Calculations on Rb3Cr3TeS5 [Cm] with DFT (PBEsol) yield an average volume per atom of 22 Å^3/atom.

With SevenNet-l3i5 (machine-learned potential), we obtain for Zn₄CuNi₂ [I4/mmm] an average volume per atom of 14 Å^3/atom.

Calculations on ZnHgSeTe [Cc] with DFT (r2SCAN) yield an average volume per atom of 29 Å^3/atom.

With DFT (PBEsol), we obtain for ZnNi2AuN [P4/mmm] an average volume per atom of 11 Å^3/atom.

With DFT (r2SCAN), we obtain for Zr2Zn3Si [Pmm2] an average volume per atom of 17 Å^3/atom.

Calculations on Ag2SnF6 [P-31m] with PET-MAD-S 1.6 (machine-learned potential) yield an average volume per atom of 15 Å^3/atom.

With DFT (LDA), we obtain for MoZrS₄ [Pm] (+3% isotropic strain within the (001) plane) an average volume per atom of 19 Å^3/atom.

With DFT (LDA), we obtain for CaF2-type cobalt disilicide an average volume per atom of 12 Å^3/atom. When it is measured, the volume is 12.87 Å³/atom (diffraction).

With hybrid DFT (HSE06), we obtain for AlGa₂P₂As [P3̄m1] an average volume per atom of 17 Å^3/atom.

With DFT (PBEsol), we obtain for V₂CdZnCu₂O₈ [C2/m] an average volume per atom of 12 Å^3/atom.

With MACE-MPA-0 (machine-learned potential), we obtain for AlLuY₂S₆ [R3] an average volume per atom of 23 Å^3/atom.

Calculations on Mo₄WNb [Cmmm] with DFT (r2SCAN) yield an average volume per atom of 16 Å^3/atom.

Calculations on KBrCl2 [R-3m] with hybrid DFT (HSE06) yield an average volume per atom of 41 Å^3/atom.

Calculations on LaAcCs₂Se₄ [P2/m] with rev-vdW-DF2 yield an average volume per atom of 37 Å^3/atom.

Calculations on ordered Rb₂Se₀.₅Te₀.₅ [R3̄m] (-1.2% isotropic strain within the (112̄0) plane) with PET-OMat-S+D3(BJ) (machine-learned potential) yield an average volume per atom of 46 Å^3/atom.

Calculations on AgSrI₂Br [C2] with r²SCAN+D3(BJ) yield an average volume per atom of 36 Å^3/atom.

With r²SCAN+rVV10+SOC, we obtain for Cu₄Pt₅ [I4/mmm] an average volume per atom of 14 Å^3/atom.

Calculations on GaCo₂Sc₃ [P4/mmm] (-1.2% [001] uniaxial strain) with hybrid DFT (HSE06) yield an average volume per atom of 17 Å^3/atom.

With DFT (r2SCAN), we obtain for Hg₃S₂Se [P4̄m2] an average volume per atom of 27 Å^3/atom.

With DFT (r2SCAN), we obtain for Ca3AlGaAs4 [C2] an average volume per atom of 24 Å^3/atom.

Calculations on GdSnN [P4/nmm] (at 2 GPa) with HSEsol yield an average volume per atom of 21 Å^3/atom.

Calculations on Y₂O₃ (yttrium oxide) [Pbcn] with DFT (PBEsol) yield an average volume per atom of 14 Å^3/atom. In experiments on Y2O3 (Ia-3), the volume is 14.89 Å³/atom (diffraction).

With optB88-vdW, we obtain for SnTiZr₂ [P4/mmm] an average volume per atom of 21 Å^3/atom.

Calculations on α-Cu₄Ti with r²SCAN+rVV10 yield an average volume per atom of 12 Å^3/atom.

Calculations on ZnCuPd₂ [Cmmm] with vdW-DF3-opt1 yield an average volume per atom of 13 Å^3/atom.

Calculations on Bi₂NbTaO₁₀ [Amm2] with HISS yield an average volume per atom of 18 Å^3/atom.

Calculations on K₂NaF₃ [I4/mmm] with TM yield an average volume per atom of 17 Å^3/atom.

With PET-OMat-S (machine-learned potential), we obtain for ZnSe (zinc selenide) [Fm3̄m] (+3% isotropic strain within the (001) plane) an average volume per atom of 20 Å^3/atom. Experimentally, unstrained ZnSe (F-43m) has a volume of 22.55 Å³/atom (diffraction).

Calculations on WZrK₂O₆ [Fm3̄m] with PET-MAD-S 1.6 (machine-learned potential) yield an average volume per atom of 13 Å^3/atom.

Calculations on ZnInAsSe [R3m] with r²SCAN-L yield an average volume per atom of 26 Å^3/atom.

Calculations on ZnCu₂Ti [F4̄3m] with LAK yield an average volume per atom of 14 Å^3/atom.

Calculations on AgCs₅Cl₄ [I4/mmm] (+1.6% [001] uniaxial strain) with r²SCAN+SOC yield an average volume per atom of 45 Å^3/atom.